First-principles data

Q: What does PBEsol give for cation-substituted wurtzite AlN with 12.5 Mg and 12.5 Zr atoms per 100 cation sites and all dopants in every other cation layer perpendicular to the c axis (Al₃₆Mg₆Zr₆N₄₈ supercell, zero stress) (remark: not checked against measurements)?
A: The lattice constant a is 3.206 Å and the lattice constant c is 5.066 Å.

Q: What does LDA give for polar orthorhombic (Pca21) Hf0.5Zr0.5O2 with Ca on 3.12% of the cation sites and compensating vacancies on 1.56% of the O sites ((001) film at +1% biaxial strain, one quasi-random Zr16Hf15CaO63 cell) (remark: not checked against measurements)?
A: The lattice constant a is 5.251 Å, the lattice constant b is 5.051 Å and the lattice constant c is 5.000 Å.

Q: What does r2SCAN give for Ca₂Cu₂Ga (space group Immm, orthorhombic) (lattice parameters a < b < c)?
A: The a is 4.271 Å, the lattice parameter b is 5.346 Å and the lattice parameter c is 8.978 Å.

Q: What does LDA give for rs-Al₀.₇₅Sc₀.₂₅N with 50 cation% Ga (σ = 0, single SQS configuration, Ga₂₄Sc₁₂Al₁₂N₄₈)?
A: The lattice constant a is 4.216 Å.

Q: What does HSE06 give for ZnO (wurtzite), Li content 16.7% and In content 16.7% of cation sites (σ = 0, single SQS configuration, Zn₃₂Li₈In₈O₄₈) (remark: not checked against measurements)?
A: The lattice constant a is 3.302 Å and the lattice constant c is 5.188 Å.

Q: What does LDA give for wurtzite Al₀.₇₅Sc₀.₂₅N with 8.33% La on the cation sublattice (film orientation (0001), +2% biaxial strain, Al₃₂Sc₁₂La₄N₄₈ simulation cell, one quasi-random structure) (remark: not checked against measurements)?
A: The lattice constant a is 3.337 Å and the lattice constant c is 4.906 Å.

Experimentally, TiCu4 (Pnma) has a = 4.53, b = 4.342, c = 12.93 Å (electron diffraction, on the paper's own axes).
Q: What does r2SCAN give for TiCu4 (space group Pnma) (axes b < a < c)?
A: The a is 4.479 Å, the lattice parameter b is 4.296 Å and the lattice parameter c is 12.816 Å.

Task: estimate the r2SCAN+rVV10 result for La-doped polar orthorhombic HfO₂ (Pca2₁) with La on 6.25% of cation sites and charge-compensating vacancies on 1.56% of O sites (film orientation (001), +3% biaxial strain, Hf₃₀La₂O₆₃ simulation cell, one quasi-random structure) (remark: not checked against measurements).
Answer: lattice constant a 5.421 Å, lattice constant b 5.195 Å and lattice constant c 5.013 Å

Q: What does r2SCAN+rVV10 give for bulk rock-salt TaC (stress-free) (remark: not checked against measurements)?
A: The lattice constant a is 4.454 Å.

Task: estimate the r2SCAN+rVV10 result for Al-doped polar orthorhombic HfO₂ (Pca2₁) with Al on 6.25% of cation sites and charge-compensating vacancies on 1.56% of O sites (film orientation (001), -1% biaxial strain, Hf₃₀Al₂O₆₃ simulation cell, one quasi-random structure) (remark: not checked against measurements).
Answer: lattice constant a 5.171 Å, lattice constant b 4.948 Å and lattice constant c 5.062 Å

In the lab, LuNi4B (P6/mmm) shows a = 4.934, c = 6.918 Å (298 K).
Task: estimate the r2SCAN result for LuNi4B (space group P6/mmm).
Answer: a 4.884 Å and lattice parameter c 6.864 Å

Task: estimate the r2SCAN result for GaN:Ca,Nb (4.17 and 2.08 cat%, respectively), layered hexagonal structure with the layers fixed flat (σ = 0, single SQS configuration, Ga₄₅Ca₂NbN₄₈) (remark: not checked against measurements).
Answer: lattice constant a 3.339 Å and lattice constant c 4.726 Å